PBE0 predicts that KSc(SO4)2 (No. 164) has a calculated lowest direct bandgap of 7.01 eV, a theoretical density of 2.45 g/cm3 and an energy relative to competing phases of 10 meV per atom. Measurements on KSc(SO4)2 (monoclinic, KFe(SO4)2 type, C2/m) find a density of 2.49 g/cm³ (directly measured density).
r2SCAN+D4 gives N2S3O (No. 1) a calculated lowest direct bandgap of 2.01 eV.
r2SCAN predicts that α-NaVO3 (C2/c) has a calculated lowest direct bandgap of 3.64 eV. Experimentally, it has a band gap of 3.1 eV (powder, 295 K, diffuse reflectance).
HSE06 gives ordered Hg0.5Cd0.5Te (No. 122) a calculated lowest direct bandgap of 0.75 eV.
HSE06 predicts that potassium aurate (KAuO2) (No. 63) has a calculated lowest direct bandgap of 3.71 eV.
r2SCAN+U predicts that ordered W0.5Mo0.5F3 (No. 123) has a calculated lowest direct bandgap of 3.53 eV.
HSE06 gives LiLaTi2O6 (No. 146) a calculated lowest direct bandgap of 4.36 eV.
r2SCAN+U gives La4Mn2PdRhO12 (No. 2) a calculated lowest direct bandgap of 0.33 eV.
HSE06 predicts that ordered Mg0.5Zn0.5Se0.5S0.5 (No. 156) has a calculated lowest direct bandgap of 3.09 eV.
HSE06 predicts that Hg2PtF6 (No. 148) has a calculated lowest direct bandgap of 3.80 eV.
HSE06 gives Na2PdTe2 (No. 71) a calculated lowest direct bandgap of 1.42 eV and a theoretical density of 4.92 g/cm3.
r2SCAN+U gives Ac2CoCrO6 (No. 148) a calculated lowest direct bandgap of 1.47 eV.
r2SCANh predicts that LiLa2SbO6 (No. 14) has a calculated lowest direct bandgap of 6.25 eV, a calculated fundamental gap including spin–orbit effects of 5.97 eV, a theoretical density of 6.53 g/cm3 and an energy relative to competing phases of -13 meV per atom.
PBE gives Na3WO4Cl (No. 129) a calculated lowest direct bandgap of 4.63 eV.
HSE06 gives OsSi2P4 (Cmc21) a calculated lowest direct bandgap of 1.26 eV.
r2SCAN predicts that Rb3ZnH5 (No. 140) has a calculated lowest direct bandgap of 3.79 eV.